Simulation summary

ordered Cd0.75Zn0.25I2, freestanding sheet
functional: r2SCAN meta-GGA
calculated smallest direct gap: 2.809 eV

LaYAl2O6 [P4/mmm], +2.25% shear, axes [110] and [001]
functional: DFT (PBE)
calculated smallest direct gap: 3.267 eV

Mg3CdZn4O8 [Pm]
functional: PBE0@PBE
calculated smallest direct gap: 3.658 eV

Rb2SBr3I3 [R3m], +4.5% shear, axes [0001] and [1-100]
functional: DFT (PBEsol)
calculated smallest direct gap: 0.926 eV

germanium selenide [P6_3mc]
functional: HSEsol
calculated smallest direct gap: 1.659 eV
measured: GeSe (orthorhombic layered, Pnma): smallest direct gap = 1.21 eV (300 K, photoreflectance)

Pb4Sn2P2O13 [Imm2]
functional: mBJ
calculated smallest direct gap: 2.578 eV

Cs2TiCl3Br3 [R3m], at 1.5 GPa
functional: TPSS
calculated smallest direct gap: 1.800 eV

WMoSeS2Te, sheet, -0.8% uniaxial strain along a shortest lattice vector
functional: HSE06@PBE
calculated smallest direct gap: 2.197 eV